First-principles data

Crystal; Symmetry; Case; Method; Remark; Result; experiment
YFe2P2; I4/mmm; -; DFT-r2SCAN; -; volume per atom 13.7 Å³/atom; -
anatase TiO2; I41/amd; -0.8% biaxial strain in the (001) plane; Buckingham (force field); -; volume per atom 11.2 Å³/atom; unstrained TiO2 (I41/amd): volume 11.17 Å³/atom (diffraction)
AuF6Fe; No. 148; (10-10) plane strained biaxially by +1.6%; LDA+U; -; largest single-site spin moment (m_max) 4.132 Bohr magnetons; -
CdNaP; No. 187; -; HSE03; -; calculated smallest direct gap 0.651 eV; -
C3Si2Ti; No. 119; uniaxial strain ε = -0.75% along [001]; DFT (LDA); -; "E_strained − E_unstrained 0.529 meV/atom; uniaxial tensile stress (negative in compression) -1.822 GPa"; -
CuNiSb2; No. 164; -; RPA@r2SCAN; -; E_form -0.17 eV per atom; -
AgAl3CuIr; No. 10; -; SevenNet-0 (machine-learned potential); -; "polycrystalline shear modulus in the Voigt-Reuss-Hill approximation 24.32 GPa; Hill-averaged Young's modulus 67.59 GPa; isotropic Poisson ratio (VRH) 0.390; isotropic aggregate V_P 4.367 km s⁻¹; transverse sound velocity v_t of the polycrystalline aggregate 1.856 km s⁻¹; elastic Debye temperature θ_D 240.9 K"; -
CdInSbS; R3m; -; TPSS; -; calculated E_g 0.00 eV; -
CdMgO2; No. 160; -; DSH; -; calculated E_g 2.95 eV; -
Rb4ZnAs2; R-3m; -; DFT-PBEsol; doubtful; "⟨ε_∞⟩ 5.139; lattice thermal conductivity (κ_xx + κ_yy + κ_zz)/3 at 300 K 0.723 W m-1 K-1; κ_L perpendicular to c at 300 K 0.797 W m-1 K-1; κ_L along the c axis at 300 K 0.576 W m-1 K-1; mean κ_lat of the monoisotopic crystal at T = 300 K 0.725 W m-1 K-1; directionally averaged long-wavelength refractive index 2.267"; -
Na2H2SSe; Pm; -; SevenNet-l3i5 (machine-learned potential); doubtful: it relaxed to a cell whose proportions differ from the given one's by over 8%; E_form -0.61 eV per atom; -
ScGaAu2O6; P2/m; -; evGW0@r2SCAN; -; calculated smallest direct gap 3.018 eV; -